First-principles data

formula; symmetry; case; theory; calculated Eg [eV]; measured
trigonal Sb₃Se₂S; P3̄m1; -; GGA-PBEsol; 0.00; -
α-Si3N4; P31c; +2.4% biaxial strain in the (0001) plane; vdW-DF-cx; 4.14; unstrained Si3N4 (P31c): optical gap 5.6 eV (powder, diffuse reflectance edge)
rhombohedral Sb₂Te₃; R3̄m; pressurized to 4 GPa; r²SCAN+D3(BJ); 0.00; Sb2Te3 (rhombohedral, R-3m) at ambient pressure: band gap 0.3 eV
rhombohedral PbSnSSe; R3m; (0001) in-plane biaxial strain of -2%; rSCAN; 0.00; -
orthorhombic Pb₂Zr₂N₃Br₃; Pmmm; constrained to the Pb₂Zr₂N₃Cl₃ lattice; GGA-PBE; 0.00; -
trigonal LaYSc₂O₆; P3̄m1; (0001) in-plane biaxial strain of -1.5%; GGA-PBE; 3.24; -
monoclinic Li₆F₅Br; P2/m; pressurized to 4 GPa; HSE06@PBE; 4.69; -
monoclinic VW₂CN₂; Cm; +3% biaxial (010) strain at constant perpendicular cell length; r²SCAN; 0.00; -
tetragonal ZrAg; P4/mmm; -; GGA-PBEsol; 0.00; -
rhombohedral CuGaOSe; R3m; pressurized to 6 GPa; GGA-PBEsol; 0.00; -
rhombohedral MnSnCl₆; R3; (0001) in-plane biaxial strain of +2%; r²SCAN; 1.81; -
β-MgCl₂; P3̄m1; (0001) in-plane biaxial strain of +1%; GW (G0W0 from PBE); 7.98; unstrained MgCl2 (R-3m): band gap 7.5 eV (estimated from Cl K X-ray emission and absorption spectra)
CdZn3O4; Pm; +3% biaxial strain in the (001) plane, other dimensions held; HSE; 1.76; CdZn3O4 (alloy, P63mc): band gap 2.46 eV (film, near-band-edge luminescence)
BeTeO4; I-4; -; B3LYP; 4.68; -
orthorhombic BaCaTi₂O₆; Imm2; -; B3LYP; 4.07; -
hexagonal Bi₂GaInS₆; P6̄m2; under uniaxial strain of +3% in the [0001] direction; GLLB-SC; 1.11; -